DFT results

Compound, Symmetry, System, experiment, Functional, Remark, Result
PbGe2, "Imm2, No. 44", -, -, PBEsol, -, computed band gap 0.00 eV
CaAg2Sn3, "P6/mmm, No. 191", -, -, r²SCAN, without LO-TO splitting, highest zone-center phonon 166 cm-1
Si6GeC5, "P31m, No. 157", -, -, HSE06, -, computed band gap 2.27 eV
CdZnPb2SbP3, "P1, No. 1", at p = 8 GPa, -, HSE06, -, computed smallest direct gap 0.388 eV
SiCl3, "R-3, No. 148", at p = 4 GPa, -, PET-OMAD-S+D3(BJ) (machine-learned potential), -, volume 21.9 Å³/atom
scheelite ScVO4, -, -1.5% (001) biaxial strain, "unstrained ScVO4 (I41/amd): optical gap 3.49 eV (77 K, lowest band of the luminescence excitation spectrum)", evGW0@r2SCAN, -, computed smallest direct gap 4.630 eV
Sc4In3N7, "Immm, No. 71", -, -, PBEsol, -, elastic Debye temperature 634.7 K
CaLiP, "P6_3/mmc, No. 194", -, -, PBEsol, -, lowest optical phonon at the zone centre (negative if imaginary) 91.87 cm⁻¹
CdBeZn2S4, P3m1, -, -, PBEsol, without LO-TO splitting, highest zone-center phonon 584 cm-1
Al2Si2O7, "C2/m, No. 12", -, Al2Si2O7 (metakaolinite): formation enthalpy -792.7 kcal/mol (298 K), r2SCAN+D4, -, formation energy -3.17 eV/atom
SiGe, "P-3m1, No. 164", -, -, HSE06, -, computed smallest direct gap 0.814 eV
CsZn4BiAs2, "P4/mmm, No. 123", under uniaxial strain of -1% in the [001] direction, -, PBEsol, -, volume 24.3 Å³/atom
Ca4RuIr3Ga2Si2, "Fmm2, No. 42", -, -, r²SCAN, -, density 6.980 g/cm³; mean distance to the nearest neighbour 2.624 Å; lattice constant a 8.475 Å; lattice constant b 8.478 Å; lattice constant c 13.69 Å; mean distance from Ir to its 4 nearest neighbours 2.470 Å
Pb2ClF5, "I4mm, No. 107", -, -, HSE06, -, formation energy -1.94 eV/atom
BeCdSi2Bi4, "I-4, No. 82", -, -, PET-OMat-S (machine-learned potential), -, volume 31.5 Å³/atom
wurtzite CdSe, -, -, volume 28.05 Å³/atom (diffraction), PBEsol, -, volume 28.1 Å³/atom
Ag2CdGeS4, "I-4, No. 82", +2.25% biaxial (001) strain at constant perpendicular cell length, "unstrained Ag2CdGeS4 (orthorhombic, Pna2_1, Pna21): band gap 2.32 eV", r²SCAN, -, computed smallest direct gap 1.177 eV
HfTi3Rh4As4, P-43m, -, -, HSE06, -, formation energy -1.17 eV/atom
ZnScGaSe3Te, "P1, No. 1", -, -, LAK, -, computed band gap 2.05 eV
Mg2HgZn2Se5, "I-4m2, No. 119", at p = 2 GPa, -, PBEsol, without LO-TO splitting, highest zone-center phonon 341 cm-1
Sc2Ga, "I4/mmm, No. 139", -, -, r²SCAN, -, "density of states within about 0.2 eV of the Fermi level 0.917 states/eV per atom; mean Fermi velocity 2.619 10⁵ m/s; Drude plasma energy (mean over directions) 3.442 eV; Drude plasma energy (in the basal plane) 3.804 eV; Drude plasma energy (along c) 2.571 eV; resistivity times mean free path, ρλ (mean over directions) 15.14 10⁻¹⁶ Ω m²"
CdAlAsO, "Pca2_1, No. 29", -, -, MACE-MPA-0+D3(BJ) (machine-learned potential), -, shear modulus (Hill average) 17.48 GPa; Young's modulus (Hill average) 48.96 GPa; highest zone-centre vibration of the computed cell 631.7 cm⁻¹; Poisson's ratio (Hill average) 0.400; longitudinal speed of sound in a polycrystal 4.543 km/s; transverse speed of sound in a polycrystal 1.853 km/s
L12-ordered CoPt3, -, sheared by +3.6% between the [110] and [001] axes, "unstrained CoPt3 (L1_2 ordered, Pm-3m): ordered moment 1.64 μB (for Co, bulk, chemically ordered, polarized neutron scattering)", r2SCAN+SOC, "doubtful: the cells may be in different spin or electronic states, so their differences needn't come from the stated change", "density of states within about 0.2 eV of the Fermi level 0.783 states/eV per atom; largest spin moment on one atom 2.261 μB; largest orbital moment on one atom, in size 0.067 μB"
wurtzite MgSe, P63mc, -0.75% biaxial strain in the (11-20) plane, "unstrained MgSe (cubic): density 4.2 g/cm³; unstrained MgSe (hexagonal, P63mc): a = 4.145, c = 6.723 Å", r²SCAN, -, lattice constant a 4.207 Å; lattice constant c 6.762 Å; density 3.284 g/cm³; mean distance to the nearest neighbour 2.566 Å; shortest distance from Mg to its first shell of neighbours 2.566 Å; longest distance from Mg to its first shell of neighbours 2.573 Å
LiZrIrSn, "F-43m, No. 216", -, -, LDA, -, formation energy -0.82 eV/atom
Ni2AgSb, "Fm-3m, No. 225", -, -, r²SCAN, -, lowest optical phonon at the zone centre (negative if imaginary) 135.0 cm⁻¹
CaMg2Ga2, "I4/mmm, No. 139", -, -, LDA, -, density of states within about 0.2 eV of the Fermi level 0.482 states/eV per atom
CdHgTe2, "Pmn2_1, No. 31", at p = 1 GPa, -, r2SCAN+SOC, -, volume 34.4 Å³/atom
Ag2ZnPbS4, "I-4, No. 82", -, -, MS0, doubtful: it includes the strain energy of another functional's geometry, formation energy -0.26 eV/atom
Mg5O2Te3, "I-4m2, No. 119", -, -, r2SCAN+D4, -, volume 22.3 Å³/atom
Zn3CoN, "P4/mmm, No. 123", under uniaxial strain of -1% in the [001] direction, -, PBEsol, -, magnetic moment 0.11 μB/atom
Al6P2AsSb3, P3m1, -, -, HSE06, -, computed band gap 0.91 eV